Calculated properties

We ran DFT-PBEsol on SrO (strontium oxide) [Pm-3m] and found that its Hill-averaged shear modulus GH is 32.14 GPa, its Young's modulus E in the Hill approximation is 87.11 GPa, its ΔE relative to the B1 phase is 372.7 meV atom⁻¹ and its Hill-averaged Poisson ratio is 0.355. When SrO (Fm-3m) is measured, the shear modulus is 58.7 GPa (300 K, Hill average of single-crystal elastic constants) and the Poisson's ratio is 0.235 (isotropic average of measured elastic constants). When SrO (cubic, Fm-3m) is measured, the Young's modulus is 143 GPa (polycrystal, 293 K).
We ran DFT-PBEsol on Cu3TaS3Se [R3m] and found that its bulk modulus is 44 GPa.